Simulation summary

We ran GGA-PBEsol on AlNiY$_{2}$O$_{6}$ in R$\bar{3}$ (-2% (0001) biaxial strain) and found that its strain normal to the (0001) plane is 1.654 %.
When TiAl$_{2}$Ba$_{3}$O$_{8}$ in Cm is calculated with PBE+U (remark: doubtful), the mean electron mass is 4.15 m_e.
We ran LDA on Nb$_{2}$MgO$_{6}$ in Cmmm (remark: doubtful: it includes the strain energy of another functional's geometry) and found that its energy relative to the P-421m order is 25.91 meV/atom.
We ran GGA-PBE on Sr2MgB2O6 in C2/m (+1.5% biaxial strain in the (010) plane, other dimensions held) and found that its energy relative to the unstrained cell is 2.875 meV/atom and its mean in-plane stress, positive in tension is 2.911 GPa.
We ran GGA-PBEsol on cotunnite-type PbBr$_{2}$ and found that its density is 6.841 g/cm³, its mean distance to the nearest neighbour is 2.975 Å, its lattice constant a is 7.943 Å, its lattice constant b is 4.676 Å, its lattice constant c is 9.593 Å and its mean distance from the Br site to its first shell of neighbours is 3.106 Å. Experimentally, PbBr2 (Pnma) has a density of 6.66 g/cm³ and a = 8.059, b = 4.732, c = 9.54 Å (diffraction, on the paper's own axes).
We ran r²SCAN on a 2D form of SbScSeTe$_{2}$ (remark: doubtful) and found that its ionization energy is 4.49 eV.
We ran r²SCAN on Ni$_{3}$CoSi$_{8}$ in P4/mmm and found that its density of states within about 0.4 eV of the Fermi level is 0.180 states/eV per atom.
We ran GGA-PBE on hexagonal ErNi₆Ge₄ in P-6m2 and found that its lattice constant a is 6.822 Å and its lattice constant c is 3.738 Å.
When SiTe$_{3}$S in Cm is calculated with rev-vdW-DF2, the density is 5.276 g/cm³, the mean distance to the nearest neighbour is 2.601 Å, the lattice constant a is 13.17 Å, the lattice constant b is 3.914 Å, the lattice constant c is 11.76 Å and the β of the conventional cell is 113.1 °.
When GeSi5N8 in Pm is calculated with GGA-PBE, the hole mass (harmonic mean over directions) is 1.112 m_e.
When beta-SiC (+1% (001) biaxial strain) is calculated with GGA-PBEsol (remark: without LO-TO splitting), the top optical phonon is 776 cm-1. Experimentally, unstrained SiC (3C (zinc blende), F-43m) has a highest zone-centre phonon of 797.5 cm⁻¹ (292 K, FTIR reflectance).
When MnAl2Te4 in Fmm2 (-1.6% biaxial strain in the (001) plane) is calculated with AM05+U, the net moment is 0.00 μB/atom.
We ran GGA-PBEsol on GeN$_4$SiZr in Cm and found that its calculated smallest direct gap is 0.253 eV.
When ordered Cd$_{0.5}$Hg$_{0.5}$Se in P$\bar{4}$m2 is calculated with GGA-PBEsol, the volume is 28.6 Å³/atom.
We ran PET-OMAD-S (machine-learned potential) on ordered Hf$_{0.5}$Ti$_{0.5}$O$_{2}$ in Pmc2$_{1}$ (+1.5% (100) biaxial strain) and found that its volume is 18.7 Å³/atom.
When ordered W$_{0.75}$Mo$_{0.25}$Se$_{2}$ in Pmm2 is calculated with GW (G₀W₀@PBEsol), the calculated band gap is 1.25 eV.
We ran GGA-PBEsol on Sn4GeSi3 in Pmm2 (-2.4% biaxial strain in the (010) plane) and found that its volume is 26.4 Å³/atom.
We ran GGA-PBEsol on NbScCa$_{2}$O$_{6}$ in P4/mmm (using the Sr$_{2}$ScNbO$_{6}$ cell parameters) and found that its calculated band gap is 1.44 eV.
When Co$_{3}$Zr$_{3}$Ge$_{2}$Si in P$\bar{6}$ is calculated with MACE-MPA-0 (machine-learned potential) (remark: without LO-TO splitting), the top optical phonon is 378 cm-1.
When BiMgNa in P4/nmm is calculated with PET-OMAD-S (machine-learned potential), the volume is 28.6 Å³/atom.
We ran PET-OMat-S+D3(BJ) (machine-learned potential) on hexagonal perovskite MgCsCl$_{3}$ (+1% (0001) biaxial strain) and found that its volume is 28.6 Å³/atom.
When a 2D form of Bi$_{2}$S$_{3}$ is calculated with PBEsol+D3(BJ), the ionization energy is 5.80 eV.
We ran GGA-PBEsol on 3R-YCuO$_{2}$ ([0001]–[1$\bar{1}$00] shear strain: +6.75%) and found that its mean electron mass is 0.67 m_e.
We ran GGA-PBEsol on MgSiCSe in R3m (remark: doubtful: the gap is so narrow that the bands may be inverted) and found that its hole mass (harmonic mean over directions) is 0.448 m_e.
When TiPbSr$_{2}$O$_{6}$ in I4/m is calculated with mBJ (remark: doubtful), the hole mass (harmonic mean over directions) is 1.226 m_e.
We ran GGA-PBEsol on Ag$_{2}$MgSiS$_{4}$ in I$\bar{4}$2m and found that its energy relative to the I-4 order is 15.87 meV/atom.
When Al$_{3}$Ga$_{3}$P$_{4}$As$_{2}$ in Pmm2 (ε = +2% along [010], all other strain components zero) is calculated with SevenNet-l3i5 (machine-learned potential), the energy relative to the unstrained cell is 3.479 meV/atom and the uniaxial stress, positive in tension is 2.530 GPa.
When SnSi$_{5}$C$_{6}$ in C2 (P = 10 GPa) is calculated with PET-OMat-S (machine-learned potential), the volume is 10.8 Å³/atom.
We ran GGA-PBE on RhSi in P2$_{1}$/c (-0.5% (100) biaxial strain) and found that its volume is 13.5 Å³/atom. Experimentally, unstrained RhSi (P21/c) has a volume of 13.04 Å³/atom (diffraction).
When MoCoBa$_{2}$O$_{6}$ in Fm$\bar{3}$m (-1% (001) biaxial strain) is calculated with r²SCAN (remark: doubtful: the cells may differ in a second way, such as a distortion that only some of them made, so their differences needn't come from the stated change), the energy relative to the unstrained cell is -17.69 meV/atom, the mean in-plane stress, positive in tension is -0.212 GPa and the density of states within about 0.2 eV of the Fermi level is 0.196 states/eV per atom.
When GaSc$_{4}$YN$_{6}$ in Cm (using the YSc$_{4}$InN$_{6}$ cell parameters) is calculated with r²SCAN, the hole mass (harmonic mean over directions) is 0.992 m_e.
We ran TASK on CuK$_{2}$Sb in Cmcm (-2% (001) biaxial strain) and found that its hole mass (harmonic mean over directions) is 1.823 m_e.